First-principles data

[PBE] monoclinic NaP2BiSe6 (P21), -0.5% equibiaxial strain in (001): theoretical minimum direct energy gap = 1.802 eV
[PET-OMat-S (machine-learned potential)] NaAuSe (P4/nmm): Voigt–Reuss–Hill shear modulus = 9.16 GPa, Young's modulus E in the Hill approximation = 25.36 GPa, elastic stiffness constant C11 = 44.25 GPa, elastic stiffness constant C12 = 37.83 GPa, elastic stiffness constant C13 = 27.14 GPa, elastic stiffness constant C33 = 55.91 GPa
[PBEsol] monoclinic Ti2PdNiSi4 (Pm): heat of formation = -0.5 eV/atom
[rSCAN] monoclinic Bi3Pb (Cm): theoretical band gap = 0.0 eV
[PBEsol] ZrTi3Si4 (P21/m), +1.5% uniaxial strain along [010] (remark: doubtful: the average over energy may be far from the value at the Fermi level itself, and can even change the other way): electronic DOS in a window of about ±0.4 eV centered on the Fermi energy = 0.384 states/eV per atom
[r2SCAN] GeBiSbTe4, sheet (remark: doubtful): ionisation energy = 5.2 eV
[PBEsol] monoclinic Pb4SSe2Te (Cm), +0.75% equibiaxial strain in (100) (remark: doubtful: the gap is so narrow that the bands may be inverted): CBM effective mass = 0.11 m0
[PET-OMat-S (machine-learned potential)] omega-zirconium (P6/mmm): bulk modulus K = 96 GPa [expt.: bulk modulus 90 GPa (synchrotron X-ray diffraction)]
[PBEsol] KMgHBr2 (Pmmm): ρ = 3.270 g/cm3, average nearest-neighbor distance = 2.526 Å, cell parameter a = 3.812 Å, b-axis lattice constant = 3.936 Å, unit-cell parameter c = 7.588 Å, ⟨d⟩ from the K site to its 8 NNs = 3.321 Å
[TPSS] Ge3Hf3N8 (P-6), -2% biaxial strain in the (0001) plane: CBM effective mass = 0.31 m0
[r²SCAN+rVV10] hexagonal ordered Ge0.5Si0.5C (P-6m2): volume = 15 A^3/atom
[PET-OMAD-S (machine-learned potential)] monoclinic Ta5NbRu6 (C2/m): heat of formation = -0.3 eV/atom
[LDA] hexagonal TaMoSe2Te2 (P-6m2): volume = 22 A^3/atom
[PW91] orthorhombic TaNbS5 (Imma), at 2 GPa: theoretical band gap = 0.0 eV
[BLYP] willemite-II trisilicon tetranitride, +1.5% equibiaxial strain in (111): volume = 10 A^3/atom [expt.: unstrained Si3N4 (P63/m): volume 10.39 Å³/atom (200 K, diffraction)]
[PBEsol] hexagonal BaSrZr2Se6 (P-6m2), with the lattice vectors of BaSrZr2S6: electronic DOS in a window of about ±0.2 eV centered on the Fermi energy = 0.276 states/eV per atom
[EAM (force field)] trigonal Ti3Mo2Cu5 (P3m1) (remark: without LO-TO splitting): highest Γ-point phonon frequency = 271 1/cm
[PBEsol] orthorhombic dipotassium chromate (Cmcm): Voigt–Reuss–Hill shear modulus = 12.99 GPa, Young's modulus E in the Hill approximation = 34.05 GPa, Poisson's ratio (Voigt–Reuss–Hill average) = 0.310, longitudinal acoustic velocity (polycrystalline average) = 4.255 km/s, transverse wave speed cT in a polycrystalline solid = 2.231 km/s
[GW (G0W0 from PBE)] tetragonal lanthanum oxide fluoride (remark: doubtful): theoretical band gap = 7.4 eV
[optB88-vdW] In2NP (P-6m2): volume = 26 A^3/atom
[PBE] La2ScTaO7 (Cmmm) (remark: doubtful): directionally averaged hole effective mass (harmonic mean) = 1.487 m0
[PBE] 2H-tungsten(IV) selenide (P63/mmc): CBM effective mass = 0.48 m0
[PBEsol] Ag3In3SnSb (Pmm2), -2.4% uniaxial strain along [010] (remark: doubtful): E(ε) − E(0) = 3.361 meV per atom
[PBE0] ZnPbSSe (R3m): theoretical band gap = 1.0 eV